First-principles data

In the lab, GaN (P63mc) shows a volume of 11.52 Å³/atom (diffraction). Calculations on wurtzite gallium mononitride (space group P63mc) with PW91 yield a volume of 12 Å³ per atom.

Calculations on trigonal Cd3Pb3Se2Te4 (space group P3m1) with PET-MAD-S 1.6 (machine-learned potential) yield an energy of formation of -0.5 eV per atom.

Calculations on SnSi3Ge4 (space group P3m1) with PBE yield a lattice constant a of 4.048 Å, a lattice constant c of 26.77 Å, a density of 4.313 g/cm³ and a mean distance to the nearest neighbour of 2.458 Å.

Calculations on SnSi3 (space group P-4m2) (+3% biaxial strain in the (001) plane, other dimensions held) with PBE yield an energy relative to the unstrained cell of 20.26 meV/atom and a mean in-plane stress, positive in tension of 4.257 GPa.

Calculations on trigonal S5Se3Sn3Ti (space group P3m1) with PET-OMAD-S+D3(BJ) (machine-learned potential) (remark: without LO-TO splitting) yield a top optical phonon of 354 cm⁻¹.

With PBE+D3(BJ), we obtain for Mo4SSe7 (space group Pm) (-1.5% biaxial strain in the (001) plane) a hole mass (harmonic mean over directions) of 1.050 m_e.

Calculations on tetragonal AlNi2Sb (space group P4mm) (biaxially strained by -3% in the (100) plane) with PBE yield a lattice constant c of 4.963 Å, a density of 7.470 g/cm³, a mean distance to the nearest neighbour of 2.409 Å, a shortest distance from Al to its first shell of neighbours of 2.359 Å, a longest distance from Al to its first shell of neighbours of 2.966 Å and a strain normal to the (100) plane of 4.725 %.

With PBE, we obtain for Mg2SSe (space group R-3m) a mean electron mass of 0.31 electron masses.

With PBE, we obtain for RbNiBr3 (space group P63/mmc) a largest spin moment on one atom of 1.386 μB.

Calculations on tetragonal Al2TaTi (space group I4/mmm) with PBE yield a density of states within about 0.2 eV of the Fermi level of 0.637 states/eV per atom and a mean Fermi velocity of 3.881 10⁵ m/s.

With PBEsol, we obtain for Hg5STe4 (space group R3m) a volume of 33 Å³ per atom.

With PBE+U, we obtain for monoclinic FFeO3S (space group P21/c) a largest spin moment on one atom of 4.340 μB.

Calculations on rhombohedral B6Ba2CdO12 (space group R-3) with PBEsol yield an energy of formation of -2.6 eV per atom.

Calculations on rhombohedral MgNi3O4 (space group R-3m) with PW91 yield a net moment of 0.0 μB per atom.

With LAK, we obtain for Pd3Ni4Ge4Si (space group I4mm) (+2% biaxial strain in the (001) plane, other dimensions held) a calculated band gap of 0.0 eV.

With LDA, we obtain for rhombohedral MnNi (space group R-3m) (biaxially strained by +1.5% in the (0001) plane) a density of states within about 0.2 eV of the Fermi level of 1.666 states/eV per atom, a mean Fermi velocity of 2.806 10⁵ m/s, an energy relative to the unstrained cell of 8.948 meV/atom and a mean in-plane stress, positive in tension of 9.233 GPa.

Calculations on tetragonal ordered Mg1.5Cd1.5P2 (space group P-42m) with PBEsol yield a lowest optical phonon at the zone centre (negative if imaginary) of -50.48 cm⁻¹.

In the lab, ZrTe (P-6m2) shows a volume of 23.68 Å³/atom (diffraction). Calculations on WC-type zirconium monotelluride with revTPSS yield a volume of 24 Å³ per atom.

With r²SCAN, we obtain for hexagonal BiP (bismuth monophosphide) (space group P-6m2) a density of states within about 0.2 eV of the Fermi level of 0.451 states/eV per atom and an energy relative to the R3m structure of 232.9 meV/atom.

With PBE+U, we obtain for rhombohedral Cs2CuF12Mn3 (space group R-3m) a volume of 17 Å³ per atom.

Calculations on rhombohedral AlAs2In6N5 (space group R3m) with PBEsol yield a density of states within about 0.4 eV of the Fermi level of 0.171 states/eV per atom.

Calculations on trigonal MoSeTe3V (space group P3m1) with rev-vdW-DF2 yield a largest spin moment on one atom of 0.825 μB.

With PBEsol, we obtain for Ti3Sn (space group Pm-3m) a bulk modulus of 125 GPa.

Calculations on cubic AsCo4Sb3Zr4 (space group P-43m) with PET-OMat-S (machine-learned potential) yield a bulk modulus of 134 GPa.